| Compound | Symmetry | Case | Functional | Remark | Result | measured |
|---|---|---|---|---|---|---|
| A15 Nb3Pt | Pm-3n | -3% biaxial strain in the (110) plane | r2SCAN | - | N(E) within ~0.2 eV of EF 1.157 states/eV per atom; strain energy per atom 34.29 meV per atom; average in-plane stress (σxx + σyy)/2 (tensile > 0) -11.17 GPa | - |
| Ir2O2BrCl3 | C2 | - | rev-vdW-DF2 | - | N(E) within ~0.2 eV of EF 0.676 states/eV per atom | - |
| Ge2ZnO2Cl2 | C2/m | - | TASK | - | calculated electronic band gap 3.44 eV | - |
| bcc elemental chromium | - | - | ADP (force field) | - | atomic volume 11.9 A^3/atom | volume 11.99 Å³/atom (diffraction) |
| CoTeO | P4/nmm | - | PET-OMat-S (machine-learned potential) | doubtful: it relaxed to a cell whose proportions differ from the given one's by over 8% | elastic tensor component C44 6.83 GPa; maximum zone-centre vibrational frequency of the computational cell 469.0 1/cm; Poisson's ratio from the Hill-averaged bulk and shear moduli 0.297 | - |
| SrMgO2 | Cmcm | - | rigid-ion Morse (force field) | - | atomic volume 14.2 A^3/atom | - |
| SnSiC2 | Pmm2 | - | r2SCAN | - | density ρ 4.502 g/cm³; average nearest-neighbour interatomic distance 1.840 Å; a-axis lattice constant 2.621 Å; lattice constant b 3.115 Å; lattice parameter c 7.717 Å; mean bond length between the Sn site and its 2 nearest neighbours 2.339 Å | - |
| TaAg2Al2Ge | I4/mmm | - | PET-OMat-S (machine-learned potential) | - | formation energy from the elements 0.01 eV atom⁻¹ | - |